DFT results

Task: estimate the PET-OMat-S+D3(BJ) (machine-learned potential) result for orthorhombic Ga3AlP2As2 (Amm2, #38) (+2.4% [010] uniaxial strain).
Answer: atomic volume 21.7 Å³/atom

Q: What does r²SCAN give for cubic chromium monosilicide (P2_13, #198) ((001) biaxial strain, ε = +1%)?
A: The atomic volume is 12.0 Å³/atom.
Experimentally, unstrained CrSi (P213) has a volume of 12.33 Å³/atom (diffraction).